monoclinic InGaP₂ in Cm was studied in MACE-MPA-0 (machine-learned potential), where its volume per atom equals 23.8 Å^3/atom.
Sn5SiGe6 in P31m (+1% biaxial strain in the (0001) plane) was studied in r2SCAN, where its volume per atom equals 27.8 Å^3/atom.
Within PBE, rutile-type tungsten(IV) oxide is found to have a volume per atom of 11.2 Å^3/atom. As measured, WO2 (P21/c) has a volume of 11.09 Å³/atom (diffraction).
Within PET-OMAD-S (machine-learned potential), tetragonal RhAuPb₄ in I422 (uniaxially strained by +1.6% along [110]) is found to have a strain energy of 1.158 meV per atom and a tension-positive uniaxial stress of 0.993 GPa.
Within GW (G₀W₀@PBE), trigonal WSTe in P3̄m1 is found to have a calculated Eg (direct) of 1.940 eV.
trigonal WMoAl₁₀ in P312 was studied in PET-OMAD-S (machine-learned potential), where its elastic stiffness coefficient c44 equals 103.2 GPa.
HfTa3Si4 in Pmma (at 1.5 GPa) was studied in LDA, where its cell length a equals 3.542 Å, its unit cell dimension b equals 7.516 Å, its length of lattice vector c equals 9.300 Å, its crystal density equals 11.18 g/cm³, its mean NN distance equals 2.578 Å and its minimum distance from Hf to its nearest neighbors equals 2.620 Å.
Within HSE06@PBE, NaBeSb in P63/mmc (-1.6% biaxial strain in the (0001) plane) is found to have a calculated Eg (direct) of 2.121 eV.
orthorhombic HfSn₂SiO₈ in Pmmm was studied in rSCAN, where its electron band mass equals 0.31 m_e.
Within r²SCAN+rVV10, trigonal GeBiSb₃S₇ in P3m1 is found to have a crystal density of 5.045 g/cm³, a mean NN distance of 2.700 Å, a cell length a of 3.903 Å, a length of lattice vector c of 21.74 Å and a mean distance between the S site and its first-shell neighbors of 2.775 Å.
Within SevenNet-l3i5 (machine-learned potential), orthorhombic TeTiO₄ in Cmmm is found to have a volume per atom of 12.4 Å^3/atom.
O3-sodium nickelate in R3̄m (at a pressure of 5 GPa) was studied in PBE, where its volume per atom equals 9.8 Å^3/atom. Experimentally, NaNiO2 (C2/m) at ambient pressure has a volume of 9.98 Å³/atom (diffraction).
A sheet of V3Se4S2 was studied in r2SCAN, where its density of states within about 0.2 eV of the Fermi energy equals 0.359 states/eV per atom, its spin polarization near the Fermi level equals -13.57 % and its highest spin magnetic moment among all atomic sites equals 0.932 μ_B.
Within RPBE, Zn2SeTe in R3m is found to have a softest optical mode frequency at q = 0 (negative if unstable) of 46.36 cm-1.
A sheet of Sn2SSe was studied in PW91, where its hole effective mass (harmonic mean over directions) equals 0.338 m_e.
Within HSE06, NaCl-type tin(II) selenide is found to have a calculated Eg (direct) of 0.284 eV. Experiment gives SnSe (Pnma) a smallest direct gap of 1.3 eV (bulk).